Computed values

[r2SCAN] MgCd2S3 (space group I-4m2), +0.5% uniaxial strain along [001]: theoretical smallest direct gap = 2.192 eV
[HSE06] ZrSeH2 (space group R3m): theoretical smallest direct gap = 1.107 eV
[HSE06] SrMgC2O6 (space group R-3): theoretical smallest direct gap = 7.255 eV
[M11-L] SrAg2S2 (space group I4_1/amd), +2% uniaxial strain along [110], other dimensions held: theoretical smallest direct gap = 2.388 eV
[HISS] CdHg5Se2Te4 (space group Cm), at 2 GPa: theoretical smallest direct gap = 0.396 eV
[N12] SrCa5O6 (space group C2/m): theoretical smallest direct gap = 3.835 eV
[HSE06] ordered Hg0.5Mg0.5Se (space group Pmc2_1), +3.6% biaxial strain in the (001) plane: theoretical smallest direct gap = 1.382 eV, energy relative to the unstrained cell = 18.20 meV/atom, mean in-plane stress, positive in tension = 2.808 GPa
[PBEsol] GaAl2N3 (space group Cmc2_1), on the lattice of InAl2N3: theoretical smallest direct gap = 2.582 eV; vs measured: GaAl2N3 (alloy, P63mc): band gap = 4.87 eV (film, optical transmittance and reflectance)
[LDA] B2AsSb (space group R3m), +1.5% uniaxial strain along [1-100]: theoretical smallest direct gap = 1.417 eV
[DD-r2SCANH] In2BiSbS2 (space group Cm): theoretical smallest direct gap = 1.764 eV
[SCAN+rVV10] rhombohedral Al4C3, -1.5% biaxial strain in the (11-20) plane: theoretical smallest direct gap = 2.256 eV
[MN15] NaSnN (space group P63mc): theoretical smallest direct gap = 3.953 eV
[DD-r2SCANH] ordered AlAs0.4P0.6 (space group R3m): theoretical smallest direct gap = 3.332 eV
[PBEsol] KTiO3 (space group C2/m), on the lattice of KHfO3: theoretical smallest direct gap = 1.690 eV
[rMGGAC] K2MgSiS4 (space group I-42m): theoretical smallest direct gap = 4.736 eV
[GW (G0W0 from HSE06)] chalcopyrite ZnGeAs2, +1.2% biaxial strain in the (110) plane: theoretical smallest direct gap = 1.190 eV; vs measured: unstrained ZnGeAs2 (I-42d): band gap = 1.16 eV (thermal gap, extrapolated to 0 K, conductivity)
[evGW@r2SCAN] RbLaTl2Br6 (space group R3): theoretical smallest direct gap = 6.871 eV
[HSE06] Pb2Zn3Se3Te2 (space group R3m): theoretical smallest direct gap = 1.288 eV
[HSE06] KAsF6 (space group R-3), +3% uniaxial strain along [0001], other dimensions held: theoretical smallest direct gap = 8.107 eV
[r2SCAN] Zn2GeTe4 (space group I-42m), +1.5% uniaxial strain along [100]: theoretical smallest direct gap = 1.291 eV
[mBJ] polar orthorhombic HfO2 (space group Pca2_1), +2% biaxial strain in the (100) plane, other dimensions held: theoretical smallest direct gap = 6.131 eV; vs measured: unstrained HfO2 (phase not stated): smallest direct gap = 5.9 eV
[LDA] Sr3BPO3 (space group P6_3/mmc), on the lattice of Ba3BPO3: theoretical smallest direct gap = 1.387 eV
[HSE06] TiSi3C4 (space group Pmm2): theoretical smallest direct gap = 2.316 eV
[HSE06] ordered Cd0.8Mg0.2Te (space group R3m): theoretical smallest direct gap = 1.754 eV